First-principles data

formula & symmetry & system & theory & remark & result & observed \\
\hline
Ti4MoAl3 & P4/mmm, No. 123 & - & SevenNet-l3i5 (machine-learned potential) & - & frequency of the lowest Γ-point optical mode (negative values denote imaginary frequencies) 92.93 1/cm & - \\
PNO & P32, No. 145 & - & DFT-PBEsol & - & calculated band gap Eg 5.3 eV & - \\
KAg2SbSe4 & I-42m & +1% biaxial strain in the (100) plane & DFT-PBEsol & - & frequency of the lowest Γ-point optical mode (negative values denote imaginary frequencies) -25.72 1/cm & - \\
SrZn2N2 & P-3m1, No. 164 & - & DFT-PBEsol & - & ρ 6.176 g/cm^3; ⟨dNN⟩ 2.220 Å; lattice constant a 3.513 Å; cell parameter along the c axis 6.198 Å; N-site bond length averaged over the 4 nearest neighbours 2.133 Å & - \\
ordered Mg0.25Cd0.75S & I-42m, No. 121 & - & PET-MAD-S 1.6 (machine-learned potential) & - & E_form -1.0 eV atom⁻¹ & - \\
SnGe2SiS8 & P-4, No. 81 & - & DFT (LDA) & doubtful: it includes the strain energy of another functional's geometry & E_form -0.5 eV atom⁻¹ & - \\
Ta2W2Nb & I4mm, No. 107 & - & DFT-r2SCAN & - & intrinsic resistivity at 300 K 10 uOhm cm & - \\
TiZrMoSi6 & P2, No. 3 & - & DFT-r2SCAN & - & near-Fermi-level density of states (DOS, window half-width ≈ 0.2 eV) 0.251 states/eV per atom & - \\
Rh2Cu & I4/mmm, No. 139 & - & DFT-r2SCAN & - & intrinsic resistivity at 300 K 14 uOhm cm & - \\
BaSrZnSi & R3m, No. 160 & - & r2SCAN+D3(BJ) & doubtful: it includes the strain energy of another functional's geometry & E_form -0.4 eV atom⁻¹ & - \\
Sr2MgSb2 & Cmc21, No. 36 & - & DFT-PBEsol & - & mean atomic volume 33 A^3/atom & - \\
CaZrCu2 & P4/mmm, No. 123 & - & MS0 & - & E_form -0.1 eV atom⁻¹ & - \\
V2Ga3 & C2/m, No. 12 & - & HSE12 & without LO-TO splitting & highest phonon wavenumber at q = 0 (without LO–TO splitting) 305 1/cm & - \\
Nb5W3 & R32 & - & MACE-MPA-0 (machine-learned potential) & - & E_form 0.1 eV atom⁻¹ & - \\
Pd2PtAg & P4/mmm & - & DFT-PBEsol & - & C13 165.4 GPa; C33 236.9 GPa; C44 79.96 GPa; VRH Poisson's ratio 0.363; aggregate compressional wave velocity VP 4.381 km/s; polycrystalline shear wave velocity 2.032 km/s & - \\
YTaO4 & Cmc21, No. 36 & - & DFT-r2SCAN & - & frequency of the lowest Γ-point optical mode (negative values denote imaginary frequencies) 72.36 1/cm; relative permittivity εr (electronic contribution, averaged over directions) 4.422; direction-averaged n(0) 2.103 & - \\
Ca3AlO4F & I4/mcm, No. 140 & - & AK13 & doubtful & harmonic mean of the directional hole effective masses 2.154 mₑ & - \\
MgSiO3 post-perovskite & - & under uniaxial strain of +2% in the [010] direction & DFT-PBEsol & without LO-TO splitting & highest phonon wavenumber at q = 0 (without LO–TO splitting) 805 1/cm & unstrained MgSiO3 (R-3): highest zone-centre phonon = 802 cm⁻¹ (powder, 293 K, Raman spectroscopy) \\
La4PdAg3 & P4/mmm, No. 123 & - & MACE-MPA-0 (machine-learned potential) & without LO-TO splitting & highest phonon wavenumber at q = 0 (without LO–TO splitting) 93 1/cm & - \\
CaZr2Pd2 & I4/mmm, No. 139 & - & DFT-PBEsol & - & frequency of the lowest Γ-point optical mode (negative values denote imaginary frequencies) 113.9 1/cm; phonon-limited basal-plane resistivity at room temperature 23.81 uOhm cm; c-axis electron-phonon resistivity at room temperature 29.94 uOhm cm; electron-phonon coupling parameter 0.189; electron MFP at room temperature 10.45 nm & - \\
Pb5SSe2Te2 & R3m, No. 160 & - & MGGAC & doubtful & average electron effective mass 0.24 mₑ & - \\
Al4Si & I4/m, No. 87 & - & DFT-PBEsol & - & mean atomic volume 16 A^3/atom & - \\
In2GaAlP4 & Pm & -3% uniaxial strain along [010] & DFT-HSE06 & - & lattice constant a 7.026 Å; lattice parameter b 3.898 Å; cell parameter along the c axis 7.045 Å; ρ 4.127 g/cm^3; ⟨dNN⟩ 2.401 Å; d_min(Al–first shell) 2.353 Å & - \\
PtPdAl2 & Fm-3m, No. 225 & - & DFT-PBEsol & - & C44 90.39 GPa; VRH Poisson's ratio 0.377; aggregate compressional wave velocity VP 4.952 km/s; polycrystalline shear wave velocity 2.202 km/s; θD from the mean sound velocity 305.6 K & - \\